compound; space group; system; functional; result; experimental value
CaOCl; C2/m; -; HSE06+BSE; "binding energy of the lowest Q = 0 exciton 3.233 eV; energy of the first bright exciton 4.706 eV"; -
wolframite-type ScTaO4; P2/c; +2% uniaxial strain along [100]; HSE06+BSE; "binding energy of the lowest Q = 0 exciton 0.660 eV; energy of the first bright exciton 5.254 eV; refractive index at 589 nm including excitonic effects 2.269"; -
wurtzite-derived Mg2PN3; -; -; HSE06+BSE; "binding energy of the lowest Q = 0 exciton 0.586 eV; refractive index at 589 nm including excitonic effects 2.121"; -
sodium zinc arsenate; I-4; uniaxial [100] strain of -1%; HSE06+BSE; "binding energy of the lowest Q = 0 exciton 0.786 eV; energy of the first bright exciton 4.485 eV; refractive index at 589 nm including excitonic effects 1.776"; -
scheelite-type zirconium silicate; -; -; HSE06+BSE; "binding energy of the lowest Q = 0 exciton 0.785 eV; energy of the first bright exciton 5.255 eV; refractive index at 589 nm including excitonic effects 2.121"; ZrSiO4 (zircon, I41/amd): refractive index = 1.95 (at 589 nm)
InTaO4; C2/m; -; G0W0+BSE; "binding energy of the lowest Q = 0 exciton 0.735 eV; refractive index at 589 nm including excitonic effects 2.089"; -
calcium hexafluorotitanate; Fm-3m; -; HSE06+BSE; "binding energy of the lowest Q = 0 exciton 3.804 eV; energy of the first bright exciton 4.571 eV; refractive index at 589 nm including excitonic effects 1.558"; -
ordered Hf0.5Ti0.5GeO4; I-4; -; HSE06+BSE; "binding energy of the lowest Q = 0 exciton 0.628 eV; energy of the first bright exciton 3.717 eV; refractive index at 589 nm including excitonic effects 2.316"; -
BaSrCaF6; Imm2; -; HSE06+BSE; "binding energy of the lowest Q = 0 exciton 1.288 eV; energy of the first bright exciton 7.595 eV; refractive index at 589 nm including excitonic effects 1.574"; BaSrCaF6 (alloy, Fm-3m): refractive index = 1.4527 (at 633 nm, prism refractometer)
Sc2SnSiO7; Cm; at the lattice parameters of Sc2SnGeO7; HSE06+BSE; "binding energy of the lowest Q = 0 exciton 0.832 eV; energy of the first bright exciton 4.909 eV; refractive index at 589 nm including excitonic effects 1.991"; -
silica; P2_1; -; HSE06+BSE; "binding energy of the lowest Q = 0 exciton 1.458 eV; refractive index at 589 nm including excitonic effects 1.520"; "SiO2 (amorphous, fused quartz): refractive index = 1.46 (visible); SiO2 (α-quartz, P3121): exciton binding energy = 0.6 eV (single crystal, approximate, absorption edge minus first exciton peak)"
ZnO2; Pa-3; -3% biaxial strain in the (001) plane; HSE06+BSE; "binding energy of the lowest Q = 0 exciton 1.160 eV; energy of the first bright exciton 3.378 eV; refractive index at 589 nm including excitonic effects 1.922"; -
InCl2I; C2/m; -; G0W0+BSE; "binding energy of the lowest Q = 0 exciton 1.112 eV; energy of the first bright exciton 3.443 eV; refractive index at 589 nm including excitonic effects 1.929"; -
elpasolite CLYC; -; -; HSE06+BSE; "binding energy of the lowest Q = 0 exciton 1.543 eV; energy of the first bright exciton 5.307 eV; refractive index at 589 nm including excitonic effects 1.835"; refractive index = 1.81 (at 305 nm)
SrNb2O6; C2/m; -; HSE06+BSE; "binding energy of the lowest Q = 0 exciton 1.244 eV; energy of the first bright exciton 4.523 eV; refractive index at 589 nm including excitonic effects 2.044"; -
potassium hexafluoroplumbate; P-3m1; -; HSE06+BSE; "binding energy of the lowest Q = 0 exciton 2.808 eV; energy of the first bright exciton 3.389 eV; refractive index at 589 nm including excitonic effects 1.601"; -